Computed values

formula	symmetry	system	theory	remark	result	experimental value
monoclinic FePtGeSi	P2₁	(100)-oriented surface, 14.2 Å film	DFT (PBE)	doubtful	work function 4.62 eV	-
monoclinic ScYO₃	C2/m	neutral yttrium vacancy, 30-atom cell, from the pure elements	MACE-MPA-0 (machine-learned potential)	-	energy of formation 11.83 eV	-
rock-salt LiCl	Fm-3m	(001) surface, 12.7 Å film	revTPSS	-	calculated direct band gap 6.257 eV	bulk LiCl (rock salt, Fm-3m): band gap = 9.4 eV (mostly low-temperature values)
orthorhombic WNbO₄	Cmmm	nitrogen incorporated on the oxygen sublattice (next to 1 Nb and 2 W), 25% N	DFT (PBEsol)	-	density of states within about 0.4 eV of the Fermi energy 0.495 states/eV per atom	-
Mg2SiGeO6	Cm	neutral Mg vacancy (6-fold site), 30-atom cell	DFT (PBE)	doubtful: the moment doesn't fit the electron count, so bands are partly filled on this k-mesh	net spin magnetization integrated over the cell 1.864 μB; max. atomic spin moment m_s 0.462 μB	-
GaAl₂P₃	-	thin film exposing the (010) face, about 12 Å thick ({110} on the underlying cubic axes), with N for the outermost P	RPBE+D3	-	calculated band-gap energy 0.83 eV	-
stage-2 lithiated graphite (LiC₁₂)	-	nanosheet, 2 layers	PBE+D4	-	calculated band-gap energy 0.00 eV	bulk LiC12 (P6/mmm): band gap = 0 eV (a metal, no gap)
orthorhombic FeCoSeTe	Pmm2	nanosheet, 3 layers	rev-vdW-DF2	doubtful	work function 4.03 eV	-
trigonal VMo₃N₄	P3̄m1	neutral nitrogen vacancy (next to 6 Mo), 32-atom cell, from the pure elements	PET-OMat-S (machine-learned potential)	-	energy of formation 1.34 eV	-
hexagonal Fe₂P	-	-	DFT (PBE)	-	total magnetic moment per atom 0.99 Bohr magnetons per atom	saturation moment per atom = 0.9567 μB (hexagonal Fe2P type, magnetisation)
Bi2FeRuO6	R3	-	PET-OMat-S (machine-learned potential)	-	shear modulus (VRH average) 33.17 GPa; VRH Young's modulus 89.95 GPa; maximum zone-centre phonon frequency ω_max of the modelled cell 606.4 cm⁻¹; ν_H 0.356; polycrystalline longitudinal elastic wave velocity v_l 4.198 km/s; transverse elastic wave velocity in the polycrystal 1.985 km/s	-
orthorhombic InCl	Cmcm	(001)-oriented surface, 11.2 Å film	HSE06@PBE	-	ionization energy 5.46 eV	-